First-principles data

We ran PBE+D3(BJ) on monoclinic Si₈C₃Ge₅ (space group Cm) (+2.4% biaxial strain in the (001) plane) and found that its theoretical VBM–CBM gap is 0.00 eV. We ran PBEsol on monoclinic Hf₆CN₃ (space group Pm) (-1.5% biaxial strain in the (100) plane) and found that its density of states N(E) averaged over approximately E_F ± 0.2 eV is 0.509 states/eV per atom, its energy relative to the unstrained structure is 10.39 meV/atom and its ⟨σ_∥⟩ (tension positive) is -8.158 GPa. We ran r2SCAN on 1T-vanadium(II) chloride (remark: not the ground state) and found that its theoretical VBM–CBM gap is 2.19 eV. We ran HSE06@PBE on monoclinic Ge₂BiSb₃Te₈ (space group Pm) (+0.75% biaxial strain in the (001) plane) (remark: doubtful: the k-points may have missed a band edge, or a crossing of bands) and found that its theoretical VBM–CBM gap is 0.40 eV. When orthorhombic ordered Ta₀.₅Nb₀.₅N (space group Imm2) is calculated with PET-MAD-S 1.6 (machine-learned potential), the volume is 10.8 A^3/atom. We ran PBEsol on wurtzite CdSe (space group P63mc) and found that its directionally averaged hole effective mass (harmonic mean) is 0.167 m₀. As measured, CdSe (P63mc) has a hole mass of 0.6 m_e. We ran PBE on trigonal RhPt₂Ni (space group P3m1) and found that its volume is 14.4 A^3/atom. When Sn3Ge2C (space group P3m1) is calculated with PBE, the volume is 23.9 A^3/atom. We ran PBEsol on orthorhombic Sn₂GeSiO₈ (space group Cmm2) (+3% biaxial strain in the (010) plane, other dimensions held) and found that its energy relative to the unstrained structure is 32.48 meV/atom and its ⟨σ_∥⟩ (tension positive) is 15.93 GPa. We ran PBE on trigonal Li₂Pb₂Mg₂O₅ (space group P3̄m1) (remark: doubtful) and found that its directionally averaged hole effective mass (harmonic mean) is 0.819 m₀. When tetragonal Cd₂HgSeTe₂ (space group I4̄m2) is calculated with HSE03, the theoretical VBM–CBM gap is 0.63 eV. When tetragonal Pt₂BC₂ (space group I4/mmm) is calculated with PBEsol, the ΔH_f is 0.95 eV atom⁻¹. We ran PBE on In2AsSb (space group P3m1) (+1% biaxial strain in the (0001) plane) and found that its volume is 33.5 A^3/atom. When a 2D sheet of lead selenite (-1.5% biaxial strain in its plane) is calculated with PBE, the directionally averaged hole effective mass (harmonic mean) is 2.354 m₀. We ran PW91 on a 2D sheet of ZrSnSe₄ (-1.2% biaxial strain in its plane) and found that its work function is 5.76 eV. When fluorite-type strontium chloride (space group Fm3̄m) (+1% biaxial strain in the (001) plane) is calculated with PBEsol, the volume is 27.9 A^3/atom. Experiment gives unstrained SrCl2 (Fm-3m) a volume of 28.23 Å³/atom (diffraction). When tetragonal Cs₃ZnCl₅ (space group I4/mcm) (+1.5% uniaxial strain along [100], other dimensions held) is calculated with PBEsol (remark: doubtful), the directionally averaged hole effective mass (harmonic mean) is 2.207 m₀. We ran PET-OMat-S (machine-learned potential) on orthorhombic GeSi₂ (space group Imma) (at 6 GPa) and found that its lowest optical-branch frequency at the BZ center (negative for an imaginary mode) is 93.91 cm⁻¹. When hexagonal indium(I) iodide (space group P6₃/mmc) is calculated with SCAN, the ΔH_f is -0.52 eV atom⁻¹. Experiment gives InI (orthorhombic, Cmcm) a formation enthalpy of -116 kJ/mol, or -0.601 eV/atom. When CdSnSb2 (space group R3m) (-3% biaxial strain in the (0001) plane) is calculated with PBEsol, the cell parameter a is 4.484 Å, the c is 22.89 Å, the ρ_calc is 5.934 g cm⁻³, the average nearest-neighbor distance ⟨d_NN⟩ is 2.756 Å, the minimum first-shell coordination distance d_min of Sb is 2.698 Å and the largest Sb–ligand distance in the first coordination shell is 2.871 Å. We ran GW (G0W0 from PBE) on h-boron nitride (space group P6₃/mmc) (-1% biaxial strain in the (0001) plane) and found that its theoretical direct gap E_g,dir is 5.221 eV. Measurements on BN (hexagonal (layered), P63/mmc) find a smallest direct gap of 6.42 eV (film, 300 K, photocurrent excitation spectroscopy). We ran MACE-MPA-0 (machine-learned potential) on cubic tin monoxide (space group Fm3̄m) (remark: doubtful: it includes the strain energy of another functional's geometry) and found that its ΔE relative to Cmce (form 1) is 370.6 meV/atom. We ran PBEsol on trigonal W₂MoO₉ (space group P3̄m1) (-1.6% uniaxial strain along [0001]) (remark: doubtful: the gap is so narrow that the bands may be inverted) and found that its directionally averaged hole effective mass (harmonic mean) is 1.675 m₀. When TaIrCo2 (space group P4/mmm) (+2.25% shear strain between [110] and [001]) is calculated with PET-OMat-S (machine-learned potential), the energy relative to the unstrained structure is 3.931 meV/atom and the shear component of the stress tensor is 4.238 GPa.